Computed values

tetragonal Li2SrSi2 (No. 139); DFT (PBE); E_form: -0.32 eV per atom
RhGe (Pnma); DFT (PBE); E_form: -0.54 eV per atom [observed: formation enthalpy = -113.8 kJ/mol (direct synthesis calorimetry)]
double perovskite NbLuBa2O6; DFT (PBE); volume: 15.0 A^3/atom
GeSe, isolated sheet, +1.5% uniaxial strain along a shortest lattice vector; DFT-LDA; calculated VBM–CBM gap: 0.86 eV
Li2ZrWO6 (R3); vdW-DF-cx; volume: 10.9 A^3/atom
rhombohedral Sn4NiCo3 (No. 146); rSCAN; electronic DOS in a window of about ±0.2 eV centered on the Fermi energy: 0.462 states/eV per atom
hexagonal NbWSe4 (No. 187); DFT (PBEsol); electronic DOS in a window of about ±0.2 eV centered on the Fermi energy: 0.467 states/eV per atom
orthorhombic ZnMgGeO4 (No. 74), -2% uniaxial strain along [100]; MACE-MPA-0 (machine-learned potential); volume: 10.9 A^3/atom